Zn4SSe2Te (Pmm2), +2.4% shear strain between [100] and [010] | GLLB-SC | calculated E_g^dir 1.809 eV
In5GaAs6 (P31m), on the lattice of In5GaP6 | r²SCANh | calculated E_g^dir 1.219 eV
Ba2 Ca2 Ge1 Se8 Si1 (Pm) | evGW0@r²SCAN | calculated E_g^dir 3.493 eV
Ba1 Bi1 Rb1 (P63/mmc), on the lattice of RbBaSb | LAK | calculated E_g^dir 0.287 eV
calcium metaniobate (C2/m) | LDA | calculated E_g^dir 3.418 eV
c-boron phosphide, -2% biaxial strain in the (110) plane | Hartree-Fock | calculated E_g^dir 10.55 eV; vs experiment: BP (F-43m): smallest direct gap 4.25 eV (film, photo- and electroreflectance)
Cu2 Ge1 S3 Te1 Zn1 (Cm), +1.5% shear strain between [001] and [010] | HISS+SOC | calculated E_g^dir 1.734 eV | strain energy 0.570 meV per atom | shear stress σ_s 0.591 GPa
Ga2 In1 P2 Sb1 (Imm2), -1.5% uniaxial strain along [010] | PBEsol+D3(BJ) (remark: doubtful: the gap is so narrow that the bands may be crossed or inverted) | calculated E_g^dir 0.123 eV
As2 Ca1 Li4 (R-3m) | PBEsol | calculated E_g^dir 1.742 eV
Na1 Rb1 S1 (P42/mmc) | r²SCAN+rVV10 | calculated E_g^dir 2.188 eV
Hg2 Pb1 S1 Se1 Te1 (P21), on the lattice of CdHg2TeSSe | PBEsol | calculated E_g^dir 1.063 eV
Au1 Rb3 S1 Se1 (R3c) | TPSSh | calculated E_g^dir 3.081 eV
As2 Cu1 Ga3 Te2 (P-4m2), +1% biaxial strain in the (110) plane, other dimensions held | GW (G0W0 from r²SCAN) | calculated E_g^dir 0.558 eV
Al3 As2 Ga2 Sb3 (Imm2) | LDA | calculated E_g^dir 0.539 eV
xenotime-type lutetium phosphate | LAK | calculated E_g^dir 6.934 eV; vs experiment: optical gap 8.6 eV (host exciton creation energy)
La1 S2 Tl1 (R-3m) | vdW-DF3-opt1 | calculated E_g^dir 2.398 eV